Calculated properties

Task: estimate the PET-OMAD-S (machine-learned potential) result for rhombohedral Pb2ZnSnTe4 (No. 160).
Answer: GH 11.42 GPa, aggregate Young's modulus Y (VRH) 31.55 GPa, elastic stiffness coefficient c11 51.56 GPa, elastic stiffness coefficient c12 40.51 GPa, elastic stiffness coefficient c13 37.18 GPa and elastic stiffness coefficient c33 67.94 GPa

Task: estimate the SevenNet-l3i5 (machine-learned potential) result for Zn8S3O2SeTe2 (Pmm2).
Answer: GH 18.13 GPa, aggregate Young's modulus Y (VRH) 49.91 GPa, VRH Poisson's ratio 0.376, polycrystalline longitudinal sound velocity 4.283 km/s, vt (polycrystal) 1.909 km/s and Debye temperature from elastic wave velocities 234.1 K

Experiment gives NbN (hexagonal epsilon-NbN, P63/mmc) a shear modulus of 200.5 GPa (ceramic, 300 K, ultrasonic interferometry). Experiment gives NbN (ε, hexagonal, P63/mmc) a Young's modulus of 483.4 GPa.
Q: What does rev-vdW-DF2 give for tetragonal NbN (No. 109)?
A: The GH is 233.3 GPa, the aggregate Young's modulus Y (VRH) is 562.9 GPa, the elastic stiffness coefficient c11 is 693.0 GPa, the elastic stiffness coefficient c12 is 148.4 GPa and the elastic stiffness coefficient c13 is 145.2 GPa.

Task: estimate the PET-MAD-S 1.6 (machine-learned potential) result for Ba3CaTa4Ir4 (I4mm).
Answer: GH 29.02 GPa, aggregate Young's modulus Y (VRH) 72.59 GPa, elastic stiffness coefficient c11 147.0 GPa, elastic stiffness coefficient c12 58.75 GPa, elastic stiffness coefficient c13 18.64 GPa and elastic stiffness coefficient c33 44.02 GPa

Q: What does r²SCAN+D3(BJ) give for orthorhombic CaS2 (No. 33)?
A: The GH is 22.81 GPa, the aggregate Young's modulus Y (VRH) is 59.82 GPa, the VRH Poisson's ratio is 0.311, the polycrystalline longitudinal sound velocity is 5.670 km/s and the vt (polycrystal) is 2.967 km/s.

Task: estimate the SevenNet-l3i5 (machine-learned potential) result for orthorhombic Ni2CoAl5 (No. 44).
Answer: GH 31.75 GPa, aggregate Young's modulus Y (VRH) 88.95 GPa, VRH Poisson's ratio 0.401, polycrystalline longitudinal sound velocity 6.198 km/s, vt (polycrystal) 2.520 km/s and Debye temperature from elastic wave velocities 362.0 K

Task: estimate the MACE-MPA-0 (machine-learned potential) result for Hf5RhIr4 (P4/mmm).
Answer: GH 24.01 GPa, aggregate Young's modulus Y (VRH) 68.67 GPa, elastic stiffness coefficient c11 159.1 GPa, elastic stiffness coefficient c12 155.3 GPa, elastic stiffness coefficient c13 183.9 GPa and elastic stiffness coefficient c33 272.7 GPa

Q: What does PBEsol give for tetragonal LiAuAl2Se4 (No. 121)?
A: The GH is 17.04 GPa, the aggregate Young's modulus Y (VRH) is 46.18 GPa, the elastic stiffness coefficient c11 is 69.02 GPa, the elastic stiffness coefficient c12 is 49.60 GPa and the elastic stiffness coefficient c13 is 42.64 GPa.

In experiments on Mg2Si (Fm-3m), the shear modulus is 47.6 GPa (Voigt average from measured stiffnesses), the Young's modulus is 117 GPa, the C11 is 121 GPa, the C12 is 22 GPa (single crystal, 298 K, adiabatic) and the C44 is 46.4 GPa (300 K).
Task: estimate the r2SCAN result for Mg2Si (Fm-3m).
Answer: GH 51.76 GPa, aggregate Young's modulus Y (VRH) 120.2 GPa, elastic stiffness coefficient c11 129.6 GPa, elastic stiffness coefficient c12 23.86 GPa and elastic stiffness coefficient c44 51.06 GPa

Q: What does PET-OMat-S (machine-learned potential) give for orthorhombic MgSc5Ni3Ag3 (No. 44)?
A: The GH is 27.64 GPa, the aggregate Young's modulus Y (VRH) is 74.68 GPa, the VRH Poisson's ratio is 0.351, the polycrystalline longitudinal sound velocity is 4.555 km/s, the vt (polycrystal) is 2.183 km/s and the Debye temperature from elastic wave velocities is 279.6 K.

Q: What does MACE-MPA-0 (machine-learned potential) give for Sc4SbTe3 (P2/c)?
A: The GH is 30.03 GPa, the aggregate Young's modulus Y (VRH) is 76.91 GPa, the frequency of the highest optical mode at Γ in the computed cell is 200.1 cm^-1, the relative energy vs. I4/mmm ordering is -4.512 meV per atom, the VRH Poisson's ratio is 0.280 and the polycrystalline longitudinal sound velocity is 4.224 km/s.

Q: What does MACE-MPA-0 (machine-learned potential) give for hexagonal Au2PbGa2 (No. 194)?
A: The GH is 12.55 GPa, the aggregate Young's modulus Y (VRH) is 35.09 GPa, the elastic stiffness coefficient c11 is 69.59 GPa, the elastic stiffness coefficient c12 is 51.87 GPa, the elastic stiffness coefficient c13 is 47.78 GPa and the elastic stiffness coefficient c33 is 82.01 GPa.

Q: What does PET-OMat-S (machine-learned potential) give for hexagonal HfMoSi (No. 189)?
A: The GH is 90.18 GPa, the aggregate Young's modulus Y (VRH) is 232.1 GPa, the elastic stiffness coefficient c11 is 299.1 GPa, the elastic stiffness coefficient c12 is 125.9 GPa, the elastic stiffness coefficient c13 is 134.6 GPa and the elastic stiffness coefficient c33 is 248.8 GPa.

Task: estimate the PET-OMat-S (machine-learned potential) result for hexagonal MgFe6As4 (No. 187).
Answer: GH 67.75 GPa, aggregate Young's modulus Y (VRH) 178.3 GPa, elastic stiffness coefficient c11 260.4 GPa, elastic stiffness coefficient c12 102.8 GPa, elastic stiffness coefficient c13 133.1 GPa and elastic stiffness coefficient c33 199.4 GPa

Q: What does PBEsol give for rhombohedral PbReF6 (No. 166)?
A: The GH is 10.32 GPa, the aggregate Young's modulus Y (VRH) is 29.37 GPa, the elastic stiffness coefficient c11 is 72.24 GPa, the elastic stiffness coefficient c12 is 62.19 GPa, the elastic stiffness coefficient c13 is 46.61 GPa and the elastic stiffness coefficient c33 is 132.0 GPa.

Task: estimate the SevenNet-l3i5 (machine-learned potential) result for Ti3Pt3Ge2Si (Imm2).
Answer: GH 39.76 GPa, aggregate Young's modulus Y (VRH) 109.4 GPa, VRH Poisson's ratio 0.376, polycrystalline longitudinal sound velocity 4.598 km/s, vt (polycrystal) 2.051 km/s and Debye temperature from elastic wave velocities 264.8 K